Simulation summary

1. Zn2SeS in P3m1, (11-20)-oriented surface, 7.8 Å thick film: r²SCAN theoretical Eg^dir 2.910 eV
2. antifluorite dipotassium sulfide, (111)-oriented surface, 12.9 Å thick film: PW91 theoretical Eg^dir 2.120 eV
3. ferroelectric lithium metaniobate in R3c, (11-20)-oriented surface, 5.1 Å thick film: PBE theoretical Eg^dir 3.578 eV [experimental value: bulk LiNbO3 (R3c): smallest direct gap 3.9 eV (single crystal, 298 K, direct transition)]
4. ZnSnO3 (zinc tin trioxide) in C2/m, (100)-oriented surface, 12.6 Å thick film: HSE06@PBE theoretical Eg^dir 2.229 eV [experimental value: bulk ZnSnO3 (R-3): optical gap 3.7 eV (at an unstated temperature, by optical absorption)]
5. In2CS in R3m, (11-20)-oriented surface, 11.5 Å thick film: PBE0 theoretical Eg^dir 1.522 eV
6. HfAgRbTe3 in P21/m: PBEsol (remark: doubtful: the gap is so narrow that the bands may be crossed or inverted) theoretical Eg^dir 0.163 eV
7. GeSb2S2Te2 in R3m: rev-vdW-DF2 theoretical Eg^dir 0.216 eV
8. Ta2O5 (tantalum(V) oxide) in Cmmm, (110)-oriented surface, 14.9 Å thick film: HSE06@PBE theoretical Eg^dir 4.706 eV [experimental value: bulk Ta2O5 (Amm2): band gap 4.0 eV (powder, diffuse reflectance)]
9. Bi2Te3 (dibismuth tritelluride) in R-3m: HSE06@PBE theoretical Eg^dir 0.532 eV [experimental value: smallest direct gap 0.18 eV]
10. W2SeTe3 in C2/m, freestanding sheet, 2-layer stack: GLLB-SC theoretical Eg^dir 1.494 eV
11. GeSiO4 in I41md: PBE0@PBE theoretical Eg^dir 5.761 eV
12. M'-yttrium orthotantalate in P2/c, (010)-oriented surface, 16.3 Å thick film: BLYP theoretical Eg^dir 4.223 eV [experimental value: bulk YTaO4 (C2/c): optical gap 5.0 eV (single crystal, absorption edge from Tauc plots of polarized transmittance)]
13. MgO2 in R-3m, (11-20) surface, 4.8 Å film: HSE06@PBE theoretical Eg^dir 3.724 eV [experimental value: MgO2 (Pa-3): optical gap 4.41 eV (nanostructure, UV-Vis absorption)]
14. 1T-hafnium(IV) selenide in P-3m1, freestanding sheet, 5-layer stack: PBE0@PBE theoretical Eg^dir 3.014 eV [experimental value: bulk HfSe2 (1T, P-3m1): smallest direct gap 2.02 eV (reflectivity)]
15. BN in P-6m2, sheet, 2 layers: optB86b-vdW theoretical Eg^dir 4.513 eV [experimental value: BN (hexagonal (layered), P63/mmc): smallest direct gap 6.42 eV (film, 300 K, photocurrent excitation spectroscopy)]
16. Ga2AlAsSb2 in Imm2, (100) surface, 4.3 Å film: HSE06@PBE theoretical Eg^dir 1.416 eV
17. In2TeSe in Cm, freestanding sheet, 2-layer stack: r²SCAN+D3(BJ) theoretical Eg^dir 1.372 eV
18. Al4C2Si, film with its surfaces parallel to the (11-20) planes, with a thickness of about 7 Å, orientation given in the ordered crystal's own axes: r²SCAN theoretical Eg^dir 0.724 eV
19. GaP (gallium monophosphide), (110)-oriented surface, 5.8 Å thick film: HSE06@PBE theoretical Eg^dir 1.548 eV [experimental value: bulk GaP (F-43m): smallest direct gap 2.78 eV (298 K, at zone centre)]
20. HfSSe in P3m1: HSE06@PBE theoretical Eg^dir 2.530 eV
21. BiSbSTe2 in Cm: HSE06@PBE theoretical Eg^dir 0.455 eV
22. 2H-germanium, (11-20)-oriented surface, H-terminated 10.0 Å slab: HSE06 theoretical Eg^dir 1.942 eV
23. GaInSeTe in R3m, freestanding sheet, 2-layer stack: revPBE+D3(BJ) theoretical Eg^dir 1.195 eV
24. Al2CS in P3m1, (11-20) surface, 8.6 Å film: HSE06@PBE theoretical Eg^dir 2.220 eV
25. hexagonal Na3Sb in P63/mmc: HSE06 theoretical Eg^dir 1.090 eV [experimental value: band gap 1.1 eV (hexagonal, n-type photocathode)]
26. ZnMgO2 in R-3m, (10-10)-oriented surface, 5.2 Å thick film: PBEsol theoretical Eg^dir 0.701 eV [experimental value: ZnMgO2 (alloy, P63mc): band gap 4.5 eV (film)]
27. ilmenite-type magnesium metasilicate, (10-11)-oriented surface, 7.8 Å thick film: PBE+D3(BJ) theoretical Eg^dir 3.287 eV [experimental value: bulk MgSiO3 (enstatite, Pbca): band gap 8.8 eV (300 K, normal-incidence specular reflectance)]
28. wurtzite aluminum monophosphide, (10-10)-oriented surface, 16.7 Å thick film: HSE06@PBE theoretical Eg^dir 2.711 eV [experimental value: bulk AlP (F-43m): smallest direct gap 3.6 eV (298 K, at zone centre)]
29. Ge3Si in R3m: GLLB-SC theoretical Eg^dir 0.452 eV
30. HgS (mercury(II) sulfide), film with its surfaces parallel to the (110) planes, ~12 Å thick: HSE06@PBE theoretical Eg^dir 1.147 eV
31. Ga2TeSe in P3m1, sheet, 3 layers: PBE+D3(BJ) theoretical Eg^dir 0.685 eV [experimental value: GaTe0.5Se0.5 (alloy, monoclinic, C2/m): band gap 1.8 eV (nanostructure, photoluminescence)]
32. Al3PAsSb in P3m1, (11-20)-oriented surface, 8.2 Å thick film: HSE06+D3(BJ) theoretical Eg^dir 1.837 eV